[PBEsol] LaMn2Ge2N [Cmmm]: density of states within about 0.4 eV of the Fermi level = 0.674 states/eV per atom, largest spin moment on one atom = 2.222 μB
[PBEsol] tetragonal Ba2PrRuO6 [P4/mmm, #123], P4/mmm-type order, 67% pairs of dissimilar atoms: density of states within about 0.4 eV of the Fermi level = 0.585 states/eV per atom, spin polarisation near the Fermi level = 12.80 %, largest spin moment on one atom = 1.178 μB, energy relative to the Fm-3m order = 62.92 meV/atom [lab value: Ba2PrRuO6 (P21/c): ordered moment 2.2 μB (powder, for Pr, 7 K, neutron diffraction)]
[MS2] orthorhombic Ga3Al3N5Sb [Pmm2, #25]: density of states within about 0.4 eV of the Fermi level = 0.108 states/eV per atom
[r2SCAN] hexagonal Sc6NiPt3Cu6 [P-6, #174], 3 GPa: density of states within about 0.4 eV of the Fermi level = 0.643 states/eV per atom
[optB88-vdW] monoclinic ZrNbSe3Te [Pm, #6], (001) in-plane biaxial strain of -1.5%: density of states within about 0.4 eV of the Fermi level = 0.506 states/eV per atom
[PBEsol] orthorhombic LaIn2 [Cmmm, #65] (remark: doubtful): density of states within about 0.4 eV of the Fermi level = 0.597 states/eV per atom
[PBEsol] orthorhombic Ni5Ge [Cmme, #67], opposite spins on successive (110) layers: density of states within about 0.4 eV of the Fermi level = 1.425 states/eV per atom, largest spin moment on one atom = 0.000 μB, energy relative to the ferromagnetic start = 0.24 meV per Ni atom
[r²SCAN+rVV10] trigonal ZrSn3S7Te [P3m1, #156], under uniaxial strain of +0.8% in the [1-100] direction: density of states within about 0.4 eV of the Fermi level = 0.159 states/eV per atom, energy relative to the unstrained cell = 0.437 meV/atom, uniaxial stress, positive in tension = 0.810 GPa